[DFT (LDA)] AgCu2AsSe4 (space group I-42m): density of states within about 0.2 eV of the Fermi energy = 0.169 states/eV per atom
[DFT-PBEsol] Al4NPAs2 (space group Amm2): average volume per atom = 18.5 Å3/atom
[DFT-HSE06] Ga3NAs2 (space group I-4m2), +1.5% biaxial strain in the (001) plane: computed smallest direct gap = 0.372 eV
[DFT-PBEsol] tetragonal ordered Hf0.5Ti0.5Cu2In (space group P4/mmm): resistivity ρ at 300 K = 17.2 μΩ cm
[DD-RSH-CAM] monoclinic NaTaOCl4 (space group C2), -2.4% equibiaxial strain in (100), other strain components zero: computed band gap Eg = 5.14 eV
[DFT-r2SCAN] orthorhombic ordered Ba0.25Sr0.25Ca0.5O (space group Cmmm): average volume per atom = 16.7 Å3/atom
[rVV10] SiH3I (space group Pmn21), at 4.5 GPa: average volume per atom = 14.8 Å3/atom [expt.: SiH3I (P21/c) at ambient pressure: volume 19.59 Å³/atom (diffraction)]
[DFT-HSE06] tetragonal TiMo4Al3 (space group I4/mmm): frequency of the lowest Γ-point optical mode (negative values denote imaginary frequencies) = 93.68 cm^-1
[MACE-MPA-0+D3(BJ) (machine-learned potential)] SrCa2O3 (space group Immm): average volume per atom = 15.8 Å3/atom
[GW (G0W0 from r2SCAN)] AgZnSO4F (space group C2/c): computed band gap Eg = 5.43 eV
[DFT-HSE06] SrSi2 (space group P63mc), on the lattice of BaSi2: computed band gap Eg = 0.00 eV [expt.: unstrained SrSi2 (P4332): band gap 0.04 eV (polycrystal, electrical transport)]
[PET-OMat-S (machine-learned potential)] Ag2InBSe4 (space group I-4): K0 = 54 GPa